First-principles data

formula & space group & case & theory & remark & result & experiment \\
\hline
ScNiAs & F-43m, No. 216 & - & r2SCAN meta-GGA & doubtful & m$_{e}$* 1.01 m_e & - \\
CdSe (cadmium(II) selenide) & P3$_{1}$21, No. 152 & - & rMS-RPBEl & - & volume 26.3 Å^3/atom & CdSe (P63mc): volume = 28.05 Å³/atom (diffraction) \\
CoIr2Si6 & P-3m1 & - & PET-OMat-S (machine-learned potential) & without LO-TO splitting & highest optical phonon frequency at Γ 360 cm-1 & - \\
ordered HfSn$_{0.5}$Ge$_{0.5}$O$_{4}$ & C222, No. 21 & - & DFT (PBEsol) & - & volume 13.1 Å^3/atom & - \\
CsNa2P & Pmmn & - & r2SCAN+D3(BJ) & doubtful: it includes the strain energy of another functional's geometry & formation energy per atom -0.43 eV atom⁻¹ & - \\
NaSrTeI & R3m, No. 160 & on the lattice of NaCaTeI & HSE06 hybrid DFT & - & calculated direct gap E$_{g}$,dir 3.466 eV & - \\
Y$_{8}$Si$_{5}$C & I-4, No. 82 & - & PET-OMat-S (machine-learned potential) & - & formation energy per atom -0.62 eV atom⁻¹ & - \\
ordered Hf$_{0.75}$Zr$_{0.25}$S$_{1.25}$Te$_{0.75}$ & P3m1, No. 156 & - & rVV10 & - & elastic modulus C$_{33}$ 41.39 GPa; elastic modulus C$_{44}$ 9.90 GPa; Poisson's ratio ν$_{H}$ in the Hill approximation 0.246 & - \\
CaZrO$_{3}$ (calcium zirconium trioxide) & R3c, No. 161 & - & PBEsol0 & - & softest optical mode frequency at q = 0 (negative if unstable) 182.9 cm-1 & - \\
AuMgCu₂ & P4/mmm, no. 123 & - & PET-OMAD-S (machine-learned potential) & - & volume 14.1 Å^3/atom & - \\
K$_{2}$AgRhH$_{6}$ & P-3m1, No. 164 & - & HSE06 hybrid DFT & - & volume 15.5 Å^3/atom & - \\
Ti$_{2}$NbMoN$_{2}$ & P4mm, No. 99 & - & HSEsol & - & calculated E$_{gap}$ 0.00 eV & - \\
Na$_{2}$LiAs & P6$_{3}$/mmc, No. 194 & - & PET-MAD-S 1.6+D3(BJ) (machine-learned potential) & - & formation energy per atom -0.68 eV atom⁻¹ & - \\
TaTiSi2 & Amm2 & on the lattice of ZrTiSi2 & DFT (PBEsol) & - & calculated E$_{gap}$ 0.00 eV & - \\
ordered Zn$_{0.5}$Hg$_{0.5}$SiO$_{3}$ & R3, No. 146 & - & r2SCAN meta-GGA & - & volume 9.0 Å^3/atom & - \\
HfP$_{2}$O$_{6}$F$_{2}$ & P-3m1, No. 164 & - & r2SCAN+rVV10 & - & calculated E$_{gap}$ 5.54 eV & - \\